First-principles data

monoclinic Na2In2SiS6 in Cc, #9 was studied in PBE+D3, where its atomic volume equals 24 Å^3/atom. As measured, it has a volume of 24.43 Å³/atom (293 K, diffraction).
Within BEEF-vdW, orthorhombic K2PdSe10 in Pbam, #55 is found to have an atomic volume of 32 Å^3/atom.
Within PBE, tetragonal dicobalt boride in I4/mcm, #140 is found to have an atomic volume of 9 Å^3/atom. Experimentally, it has a volume of 8.85 Å³/atom (diffraction).
penroseite (nickel diselenide) was studied in r²SCAN, where its atomic volume equals 18 Å^3/atom. In the lab, it shows a volume of 17.65 Å³/atom (diffraction).